DFT (PBE) run on GeSi2N4 (space group Cc, No. 9), +0.5% biaxial strain parallel to (010) finished: a = 6.634 angstrom, lattice parameter b = 9.395 angstrom, unit cell dimension c = 5.769 angstrom, volumetric mass density = 4.166 g/cm^3, average nearest-neighbour interatomic distance = 1.772 angstrom, shortest bond length from Ge to its first coordination sphere = 1.847 angstrom
DFT (PBE) run on Cu6InBi (space group Pmm2, No. 25) finished: a = 4.263 angstrom, lattice parameter b = 5.678 angstrom, unit cell dimension c = 5.140 angstrom, volumetric mass density = 9.410 g/cm^3, average nearest-neighbour interatomic distance = 2.616 angstrom, shortest bond length from Cu to its first coordination sphere = 2.507 angstrom
DFT (PBEsol) run on Nb2CoCuSn2 (space group P3m1, No. 156) finished: a = 4.347 angstrom, unit cell dimension c = 6.026 angstrom, volumetric mass density = 9.192 g/cm^3, average nearest-neighbour interatomic distance = 2.608 angstrom, shortest bond length from Cu to its first coordination sphere = 2.530 angstrom, d_max from Cu to its first coordination shell = 2.788 angstrom
DFT (PBEsol) run on ordered Al0.6In0.4As0.6Sb0.4 (space group Cm, No. 8) finished: a = 14.15 angstrom, lattice parameter b = 4.272 angstrom, unit cell dimension c = 10.43 angstrom, volumetric mass density = 4.715 g/cm^3, average nearest-neighbour interatomic distance = 2.543 angstrom, cell angle beta (conventional cell) = 119.5 deg
DFT (r2SCAN) run on LaRhAs (space group I41md, No. 109) finished: a = 4.200 angstrom, unit cell dimension c = 14.98 angstrom, volumetric mass density = 7.962 g/cm^3, average nearest-neighbour interatomic distance = 2.705 angstrom, shortest bond length from La to its first coordination sphere = 3.203 angstrom, d_max from La to its first coordination shell = 3.300 angstrom; vs expt.: a = 4.187, c = 14.95 Å (diffraction)
DFT (r2SCAN) run on MoCrSi2 (space group P21, No. 4), +0.8% biaxial strain parallel to (100) finished: a = 4.695 angstrom, lattice parameter b = 4.772 angstrom, unit cell dimension c = 4.759 angstrom, volumetric mass density = 6.358 g/cm^3, average nearest-neighbour interatomic distance = 2.371 angstrom, shortest bond length from Cr to its first coordination sphere = 2.326 angstrom
DFT (LDA) run on ScPb2VO6 (space group Amm2, No. 38) finished: a = 7.538 angstrom, lattice parameter b = 5.761 angstrom, unit cell dimension c = 5.955 angstrom, volumetric mass density = 7.786 g/cm^3, average nearest-neighbour interatomic distance = 1.941 angstrom
PBE+D3(BJ) run on Bi2Se3 (space group Pnma, No. 62), -1% biaxial strain parallel to (100) finished: a = 11.77 angstrom, lattice parameter b = 4.079 angstrom, unit cell dimension c = 11.32 angstrom, volumetric mass density = 8.005 g/cm^3, average nearest-neighbour interatomic distance = 2.814 angstrom, shortest bond length from Bi to its first coordination sphere = 2.773 angstrom; vs expt.: Bi2Se3 (Pnma): a = 11.83, b = 4.09, c = 11.62 Å (diffraction, on the paper's own axes); unstrained Bi2Se3 (R-3m): density 7.51 g/cm³ (298 K)
DFT (r2SCAN) run on ordered Hf0.25Ti0.75Si (space group Pmmm, No. 47) finished: a = 3.717 angstrom, lattice parameter b = 3.840 angstrom, unit cell dimension c = 8.470 angstrom, volumetric mass density = 5.967 g/cm^3, average nearest-neighbour interatomic distance = 2.672 angstrom
PBE+U run on MgZnMnO4 (space group Imma, No. 74) finished: a = 5.922 angstrom, lattice parameter b = 5.940 angstrom, unit cell dimension c = 8.483 angstrom
DFT (PBE) run on MgZnSn2O6 (space group R3) finished: a = 5.338 angstrom, unit cell dimension c = 14.29 angstrom, volumetric mass density = 5.979 g/cm^3, average nearest-neighbour interatomic distance = 2.056 angstrom
DFT (PBE) run on cadmoselite (CdSe), -1.2% biaxial strain parallel to (0001) finished: a = 4.335 angstrom, unit cell dimension c = 7.234 angstrom, volumetric mass density = 5.400 g/cm^3, average nearest-neighbour interatomic distance = 2.671 angstrom, shortest bond length from Cd to its first coordination sphere = 2.671 angstrom, d_max from Cd to its first coordination shell = 2.685 angstrom; vs expt.: unstrained CdSe (cadmoselite, wurtzite type, P63mc): density 5.66 g/cm³ (X-ray density); unstrained CdSe (wurtzite, P63mc): a = 4.299, c = 7.011 Å
DFT (PBEsol) run on MnO2 (space group Pnnm, No. 58) finished: a = 4.317 angstrom, lattice parameter b = 4.424 angstrom, unit cell dimension c = 2.830 angstrom, volumetric mass density = 5.343 g/cm^3, average nearest-neighbour interatomic distance = 1.866 angstrom; vs expt.: MnO2 (pyrolusite, P42/mnm): density 5 g/cm³ (specific gravity)
DFT (PBEsol) run on HfSn3Se8 (space group Pm-3m) finished: a = 6.686 angstrom, volumetric mass density = 6.480 g/cm^3, average nearest-neighbour interatomic distance = 2.797 angstrom, shortest bond length from Hf to its first coordination sphere = 2.747 angstrom, d_max from Hf to its first coordination shell = 2.747 angstrom
rev-vdW-DF2 run on Ta4WN4Cl4 (space group P3m1, No. 156), at p = 6 GPa finished: a = 3.096 angstrom, unit cell dimension c = 23.95 angstrom, volumetric mass density = 9.234 g/cm^3, average nearest-neighbour interatomic distance = 2.202 angstrom, shortest bond length from Ta to its first coordination sphere = 1.957 angstrom, d_max from Ta to its first coordination shell = 2.029 angstrom
DFT (PBEsol) run on La2ScAlO6 (space group I4/m, No. 87) finished: a = 5.494 angstrom, unit cell dimension c = 7.852 angstrom, volumetric mass density = 6.246 g/cm^3, average nearest-neighbour interatomic distance = 2.030 angstrom, shortest bond length from Al to its first coordination sphere = 1.884 angstrom, d_max from Al to its first coordination shell = 1.916 angstrom
DFT (PBE) run on TaVN2 (space group P3m1, No. 156), -1% biaxial strain parallel to (0001) finished: a = 3.063 angstrom, unit cell dimension c = 5.812 angstrom, volumetric mass density = 9.136 g/cm^3, average nearest-neighbour interatomic distance = 1.906 angstrom, shortest bond length from Ta to its first coordination sphere = 2.010 angstrom, d_max from Ta to its first coordination shell = 2.125 angstrom
DFT (r2SCAN) run on ordered Sn0.125Si0.875 (space group Cm, No. 8), uniaxial strain ε = +4.5% along [100] finished: a = 15.31 angstrom, lattice parameter b = 3.906 angstrom, unit cell dimension c = 6.834 angstrom, volumetric mass density = 2.941 g/cm^3, average nearest-neighbour interatomic distance = 2.397 angstrom, shortest bond length from Sn to its first coordination sphere = 2.517 angstrom
DFT (PBEsol) run on CoCu (space group P-6m2, No. 187), -2.4% biaxial strain parallel to (11-20) finished: a = 2.431 angstrom, unit cell dimension c = 4.070 angstrom, volumetric mass density = 9.532 g/cm^3, average nearest-neighbour interatomic distance = 2.431 angstrom, shortest bond length from Cu to its first coordination sphere = 2.431 angstrom, d_max from Cu to its first coordination shell = 2.522 angstrom
PBE+D3(BJ) run on NbMoS4 (space group P-6m2, No. 187), uniaxial strain ε = -0.5% along [1-100] finished: a = 3.211 angstrom, unit cell dimension c = 11.96 angstrom, volumetric mass density = 4.912 g/cm^3, average nearest-neighbour interatomic distance = 2.427 angstrom, shortest bond length from S to its first coordination sphere = 2.409 angstrom, d_max from S to its first coordination shell = 2.449 angstrom
DFT (r2SCAN) run on YSc2N3 (space group C2/m), +3% biaxial strain in the (100) plane finished: a = 16.92 angstrom, lattice parameter b = 3.383 angstrom, unit cell dimension c = 5.864 angstrom, volumetric mass density = 4.657 g/cm^3, average nearest-neighbour interatomic distance = 2.321 angstrom, shortest bond length from N to its first coordination sphere = 2.294 angstrom
DFT (PBEsol) run on Cs3BiSbBr9 (space group P3m1) finished: a = 7.887 angstrom, unit cell dimension c = 9.721 angstrom, volumetric mass density = 4.594 g/cm^3, average nearest-neighbour interatomic distance = 3.004 angstrom, shortest bond length from Sb to its first coordination sphere = 2.654 angstrom, d_max from Sb to its first coordination shell = 2.922 angstrom
rev-vdW-DF2 run on CaSnZnO3 (space group P4mm, No. 99) finished: a = 3.941 angstrom, unit cell dimension c = 12.05 angstrom, volumetric mass density = 4.827 g/cm^3, average nearest-neighbour interatomic distance = 2.133 angstrom
rev-vdW-DF2 run on h-BN (space group P63/mmc, No. 194), uniaxial strain ε = +1.2% along [11-20] finished: a = 2.514 angstrom, unit cell dimension c = 6.589 angstrom, volumetric mass density = 2.268 g/cm^3, average nearest-neighbour interatomic distance = 1.450 angstrom, shortest bond length from B to its first coordination sphere = 1.450 angstrom, d_max from B to its first coordination shell = 1.460 angstrom; vs expt.: unstrained BN (hexagonal (h-BN), P63/mmc): a = 2.504, c = 6.661 Å; unstrained BN (hexagonal, P63/mmc): density 2.2 g/cm³
DFT (PBE) run on lonsdaleite (C) (space group P63/mmc), -0.8% biaxial strain in the (0001) plane finished: a = 2.493 angstrom, unit cell dimension c = 4.183 angstrom, volumetric mass density = 3.544 g/cm^3, average nearest-neighbour interatomic distance = 1.532 angstrom, shortest bond length from C to its first coordination sphere = 1.532 angstrom, d_max from C to its first coordination shell = 1.566 angstrom; vs expt.: unstrained C (P63/mmc): a = 2.49, c = 4.144 Å (diffraction); unstrained C (phase not stated): density 3.5 g/cm³ (293 K, higher of two allotrope values)
DFT (r2SCAN) run on YScAlN3 (space group C2/m) finished: a = 10.64 angstrom, lattice parameter b = 3.251 angstrom, unit cell dimension c = 8.867 angstrom, volumetric mass density = 4.812 g/cm^3, average nearest-neighbour interatomic distance = 2.095 angstrom, cell angle beta (conventional cell) = 114.1 deg
DFT (PBEsol) run on VWN2 (space group Pmm2, No. 25) finished: a = 2.745 angstrom, lattice parameter b = 2.801 angstrom, unit cell dimension c = 4.826 angstrom, volumetric mass density = 11.76 g/cm^3, average nearest-neighbour interatomic distance = 2.106 angstrom, shortest bond length from W to its first coordination sphere = 2.121 angstrom
DFT (PBEsol) run on NbSiC2 (space group P3m1), -1% uniaxial strain along [11-20] finished: a = 3.202 angstrom, unit cell dimension c = 21.79 angstrom, volumetric mass density = 5.011 g/cm^3, average nearest-neighbour interatomic distance = 1.961 angstrom, shortest bond length from C to its first coordination sphere = 1.892 angstrom, d_max from C to its first coordination shell = 2.163 angstrom
DFT (PBE) run on ordered CuIn0.5Al0.5O2 (space group Imm2, No. 44) finished: a = 3.101 angstrom, lattice parameter b = 23.02 angstrom, unit cell dimension c = 5.483 angstrom, volumetric mass density = 5.651 g/cm^3, average nearest-neighbour interatomic distance = 1.910 angstrom, shortest bond length from Al to its first coordination sphere = 1.919 angstrom
PBE+D3(BJ) run on Ti2VS4Se2 (space group P3m1), -3% biaxial strain in the (0001) plane finished: a = 3.247 angstrom, unit cell dimension c = 17.34 angstrom, volumetric mass density = 4.540 g/cm^3, average nearest-neighbour interatomic distance = 2.398 angstrom, shortest bond length from V to its first coordination sphere = 2.355 angstrom, d_max from V to its first coordination shell = 2.358 angstrom
DFT (PBEsol) run on PdAuSn8 (space group C222, No. 21) finished: a = 6.502 angstrom, lattice parameter b = 11.58 angstrom, unit cell dimension c = 6.432 angstrom, volumetric mass density = 8.594 g/cm^3, average nearest-neighbour interatomic distance = 2.796 angstrom, shortest bond length from Pd to its first coordination sphere = 2.788 angstrom
DFT (LDA) run on ordered CdS0.5Se0.5 (space group Pmn21, No. 31) finished: a = 4.150 angstrom, lattice parameter b = 7.201 angstrom, unit cell dimension c = 6.773 angstrom, volumetric mass density = 5.511 g/cm^3, average nearest-neighbour interatomic distance = 2.514 angstrom, shortest bond length from Se to its first coordination sphere = 2.581 angstrom